Formula	Symmetry	System	Theory	Volume [Å³ per atom]	expt.
SnCu	No. 166	-	PET-OMat-S (machine-learned potential)	19	SnCu (P63/mmc): volume = 19.33 Å³/atom (diffraction)
Cs6AgAuO2	P-6m2	-	DFT-r2SCAN	39	-
1T-PtS2	P-3m1	at 6 GPa	HSE06+D3(BJ)	15	PtS2 (P-3m1) at ambient pressure: volume = 18.26 Å³/atom (diffraction)
KPtO6I	No. 149	-	MACE-MPA-0 (machine-learned potential)	16	-
Ti3Pt2PdZn2Al	No. 38	-	SevenNet-l3i5 (machine-learned potential)	15	-
KMg4Sb3	P4/mmm	-	MACE-MPA-0 (machine-learned potential)	31	-
Mg3CdS3Se	No. 8	-	DFT-r2SCAN	24	-
RaPH	No. 160	-	PET-MAD-S 1.6 (machine-learned potential)	26	-
MgZnO2	No. 187	at 1.5 gigapascals	WC	11	-
Ba2AuCu2	No. 166	-	HSE12	35	-
Zn2SnSiAs4	No. 121	+1.6% biaxial strain parallel to (001)	DFT-HSE06	24	-
BaLaZnIn3	No. 156	-	DFT-HSE06	30	-
InNbO4	No. 30	-	PET-OMat-S (machine-learned potential)	13	InNbO4 (P2/c): volume = 11.96 Å³/atom (diffraction)
CaAgCuSi2	No. 119	at 6 gigapascals	AM05	16	-
PdPtZn10	No. 12	-	BEEF-vdW	15	-
CaLi2SiSTe3	No. 8	-	DFT-r2SCAN	27	-